1. cubic HfPo (No. 216): PBEsol (remark: without LO-TO splitting) highest zone-center phonon 138 cm⁻¹
2. monoclinic BaCa3Ge4O12 (No. 6): rigid-ion Morse (force field) (remark: doubtful; without LO-TO splitting) highest zone-center phonon 951 cm⁻¹
3. Ti2ZrCo3 (P4/mmm): r²SCAN (remark: without LO-TO splitting) highest zone-center phonon 301 cm⁻¹
4. hexagonal strontium digallide (SrGa2) (No. 191): MACE-MPA-0 (machine-learned potential) (remark: without LO-TO splitting) highest zone-center phonon 186 cm⁻¹
5. orthorhombic Sc7V2Te2 (No. 44): PET-OMat-S (machine-learned potential) (remark: without LO-TO splitting) highest zone-center phonon 250 cm⁻¹
6. orthorhombic MnFeCo2Pb2 (No. 26): MACE-MPA-0 (machine-learned potential) (remark: without LO-TO splitting) highest zone-center phonon 219 cm⁻¹
7. trigonal HfZr3Zn8 (No. 156): MACE-MPA-0 (machine-learned potential) (remark: without LO-TO splitting) highest zone-center phonon 218 cm⁻¹
8. orthorhombic SbPOCl8 (No. 62), at a pressure of 0.5 GPa: PET-OMat-S+D3(BJ) (machine-learned potential) (remark: without LO-TO splitting) highest zone-center phonon 1094 cm⁻¹
9. tetragonal Li2GeI4 (No. 139): BEEF-vdW (remark: without LO-TO splitting) highest zone-center phonon 312 cm⁻¹
10. monoclinic Na2Nb2SeS5 (No. 8): SevenNet-0 (machine-learned potential) (remark: without LO-TO splitting) highest zone-center phonon 322 cm⁻¹
11. Hf3Pt2S7Se3 (P3m1): PET-MAD-S 1.6+D3(BJ) (machine-learned potential) (remark: without LO-TO splitting) highest zone-center phonon 337 cm⁻¹
12. tetragonal indium bismuthide (InBi) (No. 129), ε_biax = +4.5% in the (100) plane: r²SCAN (remark: without LO-TO splitting) highest zone-center phonon 133 cm⁻¹
13. hexagonal FeCoSi (No. 194): PET-OMat-S (machine-learned potential) (remark: without LO-TO splitting) highest zone-center phonon 385 cm⁻¹
14. hanawaltite (Hg7O3Cl2), ε_biax = +2% in the (001) plane: r²SCAN (remark: without LO-TO splitting) highest zone-center phonon 546 cm⁻¹
15. B5AlN4As2 (R3): GFN1-xTB (tight binding) (remark: without LO-TO splitting) highest zone-center phonon 1087 cm⁻¹
16. monoclinic Fe2Co7Ni3 (No. 8): SevenNet-0 (machine-learned potential) (remark: without LO-TO splitting) highest zone-center phonon 297 cm⁻¹
17. Ac2HfN2O2 (I4/mmm): PBEsol (remark: without LO-TO splitting) highest zone-center phonon 614 cm⁻¹
18. rhombohedral Co2Pd3Ni2 (No. 160): EAM (force field) (remark: without LO-TO splitting) highest zone-center phonon 289 cm⁻¹
19. trigonal SrAlGeH (No. 156), +2% (10-10) biaxial strain, out-of-plane dimension fixed: PBEsol (remark: without LO-TO splitting) highest zone-center phonon 1202 cm⁻¹; vs measured: unstrained SrAlGeH (P3m1): highest zone-centre phonon 1220 cm⁻¹ (powder, FT-IR absorption in a KBr pellet)
20. tetragonal CaSnS2 (No. 123): PET-OMat-S (machine-learned potential) (remark: without LO-TO splitting) highest zone-center phonon 197 cm⁻¹
21. tetragonal Ti2MoPt (No. 123): EAM (force field) (remark: without LO-TO splitting) highest zone-center phonon 235 cm⁻¹
22. monoclinic Pb3Sn2HgTe6 (No. 12): MACE-MPA-0 (machine-learned potential) (remark: without LO-TO splitting) highest zone-center phonon 103 cm⁻¹
23. orthorhombic HgGe2SnSe4 (No. 65): PET-OMat-S (machine-learned potential) (remark: without LO-TO splitting) highest zone-center phonon 146 cm⁻¹
24. IrAg7 (Fm-3m): SevenNet-l3i5 (machine-learned potential) (remark: without LO-TO splitting) highest zone-center phonon 157 cm⁻¹